Task: estimate the revTPSS result for zinc-blende BP (space group F-43m).
Answer: P-wave velocity 11.3 km s⁻¹, transverse sound velocity 7.39 km s⁻¹ and Debye temperature T<sub>D</sub> 1061 K
In the lab, BP (F-43m) shows a Debye temperature of 985 K.

Q: What does revTPSS give for chalcopyrite FeCuS<sub>2</sub>?
A: The P-wave velocity is 4.93 km s⁻¹, the transverse sound velocity is 2.14 km s⁻¹ and the Debye temperature T<sub>D</sub> is 276 K.
Measurements on it find a longitudinal speed of sound of 4.72 km/s (tetragonal chalcopyrite, ceramic, 300 K, ultrasonic 5 MHz transducer), a transverse speed of sound of 2.536 km/s (tetragonal chalcopyrite, ceramic, 300 K, ultrasonic 5 MHz transducer) and a Debye temperature of 319 K (tetragonal chalcopyrite, ceramic, 300 K, from elastic constants, derived from ultrasonic sound velocities).

Task: estimate the optB86b-vdW result for antimonselite (Sb<sub>2</sub>Se<sub>3</sub>).
Answer: P-wave velocity 2.83 km s⁻¹, transverse sound velocity 1.53 km s⁻¹ and Debye temperature T<sub>D</sub> 163 K
In the lab, it shows a Debye temperature of 177.1 K (calorimetric, PPMS relaxation calorimetry).

Q: What does OFR2 give for rhombohedral Bi2Se3 (space group R-3m)?
A: The P-wave velocity is 2.69 km s⁻¹, the transverse sound velocity is 1.57 km s⁻¹ and the Debye temperature T<sub>D</sub> is 162 K.
Experiment gives it a Debye temperature of 182 K.